Mo₃InTe₃ [P6₃/m] was studied in r2SCAN, where its lowest zone-centre optic mode frequency (negative when imaginary) equals 25.89 1/cm. rock-salt hafnium carbide (0 0 1) [Fm3̄m] (film 11.6 angstroms in thickness) was studied in r2SCAN, where its work function φ equals 4.2 eV. Experimentally, HfC (Fm-3m) has a work function of 4.63 eV. ilmenite-type zinc metastannate [R3̄] was studied in r2SCAN, where its mean atomic volume equals 11 Å³/atom. The (111) surface of L12 TiPd3 [Pm-3m] (6.7 Å film) was studied in PBE, where its electronic density of states near the Fermi level (within about 0.2 eV) equals 0.472 states/eV per atom. Within PBEsol, manganese(II) sulfide (MnS) [R3̄m] is found to have a max. atomic spin moment ms of 3.938 μ_B. Experimentally, MnS (α, Fm-3m) has an ordered moment of 5 μB (for Mn, 4.2 K). A (112̄0)-oriented slab of AlBN₂ (approximately 7 Å thick, {110} in cubic notation, with antimony replacing the outermost aluminum) was studied in PBEsol, where its VBM depth below vacuum equals 4.9 eV. Within r2SCAN+rVV10, Sb incorporated on the Te sublattice (site 4 of 4) in Mo₃ReTe₈ [Pmm2] (dopant: Sb, 3.12%) is found to have an electronic density of states near the Fermi level (within about 0.4 eV) of 0.258 states/eV per atom. PdTa2S5Se [Cm] was studied in PBE+D3(BJ), where its formation energy equals -0.9 eV per atom.